DFT results

| compound | space group | system | method | remark | result | lab value |
|---|---|---|---|---|---|---|
| Co₆NiTa₂Si₂ | P3m1 | - | PBEsol | - | heat of formation -0.29 eV/atom | - |
| RbCuCaS₂ | Cmme | - | HSE06 | - | volume 29.9 Å³ per atom | - |
| TaNbC₂ | C2/m | R-3m ordering | PET-OMAD-S (machine-learned potential) | - | volume 11.0 Å³ per atom | - |
| Cu2CdSnTe4 | Pmm2 | - | WC | - | computed E_gap 0.00 eV | - |
| CoSc2O | R-3m | -3% uniaxial strain along [0001] | HSEsol | - | mean density of states in a window of roughly ±0.2 eV centred on EF 0.420 states/eV per atom; mean magnitude of the group velocity on the Fermi surface 4.914 10⁵ m/s; ΔE vs. the undeformed cell 8.267 meV/atom; axial stress under uniaxial loading (tensile positive) -6.527 GPa | - |
| NbMoMgC | P-3m1 | on the lattice of NbMoInC | PBEsol | - | mean density of states in a window of roughly ±0.2 eV centred on EF 0.634 states/eV per atom | - |
| inverse perovskite Sr₃GeO | Pnma | at a pressure of 4 GPa | LDA | - | volume 22.8 Å³ per atom | Sr3GeO (Pnma) at ambient pressure: volume = 25.73 Å³/atom (diffraction) |
| U2Cu2In | P4/mbm | - | LDA | not the ground state | heat of formation 0.40 eV/atom | - |